DFT results

PBE run on Sc3Al2N5 in #166, +1.5% uniaxial deformation along [11-20] finished: lattice constant a = 3.088 Å, lattice constant c = 37.42 Å, density = 4.134 g/cm³, mean distance to the nearest neighbour = 2.137 Å, shortest distance from N to its first shell of neighbours = 2.086 Å, longest distance from N to its first shell of neighbours = 2.235 Å
PBE run on In4P3Sb in Amm2 finished: lattice constant a = 4.328 Å, lattice constant b = 8.681 Å, lattice constant c = 12.28 Å, density = 4.853 g/cm³, mean distance to the nearest neighbour = 2.617 Å, shortest distance from P to its first shell of neighbours = 2.570 Å
vdW-DF-cx run on hafnium silicon telluride in #129 finished: density of states within about 0.2 eV of the Fermi level = 0.201 states/eV per atom
PBE+D3(BJ) run on Ga2TeS in #187, biaxial ε∥ = +0.75%, (0001) plane (remark: without LO-TO splitting) finished: highest zone-center phonon frequency = 302 cm⁻¹
PBE run on niobium nitride in #109 finished: density = 8.163 g/cm³, mean distance to the nearest neighbour = 2.220 Å, lattice constant a = 2.905 Å, lattice constant c = 10.31 Å, mean distance from the N site to its 6 nearest neighbours = 2.234 Å [experiment: NbN (cubic, Fm-3m): density 8.36 g/cm³ (theoretical (X-ray) density)]
PET-OMAD-S (machine-learned potential) run on Na6PBi in P-6m2, +0.75% biaxial strain in the (0001) plane finished: energy relative to the unstrained cell = 0.527 meV/atom, mean in-plane stress, positive in tension = 0.412 GPa
PBE run on Sr2MgB2O6 in #12, biaxial ε∥ = -1.5%, (010) plane finished: volume = 11.4 Å³ per atom [experiment: unstrained Sr2MgB2O6 (C2/m): volume 11.35 Å³/atom (113 K, diffraction)]
PET-MAD-S 1.6+D3(BJ) (machine-learned potential) run on YSc2InN4 in #160 finished: formation energy = -1.65 eV per atom
PBEsol run on Si3Ge2Sn in P3m1, +2.4% biaxial strain in the (10-10) plane finished: density of states within about 0.2 eV of the Fermi level = 0.113 states/eV per atom, energy relative to the unstrained cell = 10.90 meV/atom, mean in-plane stress, positive in tension = 3.194 GPa
HSE06@PBE run on LaLuF6 in #10, +2.4% uniaxial deformation along [010] (remark: doubtful: the result may have an error that comes from the set-up or the analysis) finished: theoretical smallest direct gap = 11.01 eV
Tersoff (force field) run on GeSi3 in #160, biaxial ε∥ = +1.2%, (0001) plane (remark: without LO-TO splitting) finished: highest zone-center phonon frequency = 505 cm⁻¹ [experiment: Si0.75Ge0.25 (diamond-type random alloy, Fd-3m): highest zone-centre phonon 502 cm⁻¹ (film, 300 K, Raman scattering)]
GW (G0W0 from LDA) run on SnSiO4 in Cmmm, +0.75% biaxial strain in the (010) plane finished: theoretical band gap = 4.03 eV